DFT results

According to r2SCAN meta-GGA, Mg3CdS3Se [Cm] has a CBM effective mass of 0.24 m_0.
According to TM, alpha-quartz GeO2 has a V/N of 13 Å^3/atom. In experiments on it, the volume is 13.53 Å³/atom (diffraction).
According to HSE06 hybrid DFT, A15 V3Pt [Pm-3n] (+1.5% uniaxial strain along [110], other dimensions held) has a lowest zone-center optical phonon frequency (negative if imaginary) of 114.5 cm^-1.
According to DFT (PBEsol), MgAgAs-type ErPdSb has a V/N of 23 Å^3/atom.
According to HSE06 hybrid DFT, CoTeI [Pmmn] (at 2 GPa) has a computed band gap of 0.0 eV.
At the HSE06 hybrid DFT level, SrLaAgAl [F-43m] shows a near-Fermi-level density of states (DOS, window half-width ≈ 0.2 eV) of 0.668 states/eV per atom, an avg. Fermi velocity vF of 4.227 10⁵ m/s, a G_VRH of 20.39 GPa, an E_VRH of 52.41 GPa, a C11 of 56.29 GPa and a C12 of 32.82 GPa.
According to r²SCAN+rVV10, MoBr3 [C2/m] (on the lattice of MoCl3) has a magnetic moment of 0.0 μB per atom.
According to r2SCAN meta-GGA, PbHfO3 [R3m] (at 5 GPa) has a V/N of 14 Å^3/atom. In the lab, PbHfO3 (Pbam) at ambient pressure shows a volume of 14.12 Å³/atom (diffraction).
According to DFT (PBEsol), marcasite-type OsSb2 (remark: without LO-TO splitting) has a highest Γ-point phonon frequency of 234 cm^-1.
At the r2SCAN meta-GGA level, CsAuSe3 [C2/c] (+3.6% shear strain between [001] and [010]) shows a lowest zone-center optical phonon frequency (negative if imaginary) of 15.71 cm^-1.
According to r2SCAN meta-GGA, TiF [R-3m] (-1% biaxial strain in the (0001) plane) has a near-Fermi-level density of states (DOS, window half-width ≈ 0.2 eV) of 0.316 states/eV per atom and an avg. Fermi velocity vF of 1.784 10⁵ m/s.
According to r²SCAN+D3(BJ), Sr4Te2BrCl3 [Cm] has a density of 4.052 g/cm3, an average nearest-neighbor distance ⟨dNN⟩ of 3.039 Å, an a of 18.25 Å, a cell length b of 4.800 Å, a cell length c of 8.323 Å and a conventional unit cell angle β of 117.1 deg.
According to evGW0@r²SCAN, CuIn2PSe2 [I-4m2] (at 2 GPa) has a computed band gap of 0.3 eV.
According to DFT (PBEsol), HgCdZn2Se4 [Pmm2] (remark: without LO-TO splitting) has a highest Γ-point phonon frequency of 214 cm^-1.
According to r2SCAN meta-GGA, V2B3 [Cmcm] (+3% uniaxial strain along [100]) has a near-Fermi-level density of states (DOS, window half-width ≈ 0.2 eV) of 0.398 states/eV per atom, an E_strain of 10.29 meV atom⁻¹ and a stress along the uniaxial loading direction (positive for tension) of 13.06 GPa.
At the PBE0 level, Be2Hg4TeSe5 [Cm] shows a computed smallest valence-to-conduction band gap at the same k-point of 1.710 eV.
At the r²SCAN+rVV10 level, Cd5S4Se [R3m] (remark: doubtful: it includes the strain energy of another functional's geometry) shows a formation energy per atom of -0.8 eV atom⁻¹.
According to DFT (PBEsol), Ga4Se3S5 [P1] has a directionally averaged hole effective mass (harmonic mean) of 1.760 m_0, a G_VRH of 17.36 GPa, an E_VRH of 42.24 GPa, a highest Γ-point phonon frequency of the simulation cell of 380.9 cm^-1, an energy relative to the composition-weighted average of GaSe2 and GaS2 in their P1 forms of 1.335 meV atom⁻¹ and a Poisson's ratio from the Hill-averaged bulk and shear moduli of 0.216.
At the HSE06 hybrid DFT level, 9R-ZnS shows a computed band gap of 3.4 eV. As measured, ZnS (zincblende, F-43m) has a band gap of 3.8 eV (direct).
According to optPBE-vdW, PtSSe [C2/m] (+2.4% biaxial strain in the (100) plane) (remark: without LO-TO splitting) has a highest Γ-point phonon frequency of 302 cm^-1.
According to r2SCAN meta-GGA, W2MoGeC4 [P3m1] (+1% biaxial strain in the (11-20) plane, other dimensions held) has an average nearest-neighbor distance ⟨dNN⟩ of 2.002 Å, a shortest C–neighbor distance in the first coordination shell of 1.954 Å and a first-shell C bond distance (max.) of 2.116 Å.
According to r²SCAN+D3(BJ), ScSb3Se2Te4 [Pm] has an average bond length from Sb to its 6 closest atoms of 3.021 Å.
At the HSE06 hybrid DFT level, Y3InN [Pm-3m] (on the lattice of Sc3InN) shows a near-Fermi-level density of states (DOS, window half-width ≈ 0.2 eV) of 0.262 states/eV per atom.
According to DFT (PBEsol), HgZnSSe [R3m] (-1.5% biaxial strain in the (0001) plane) has a computed band gap of 0.0 eV.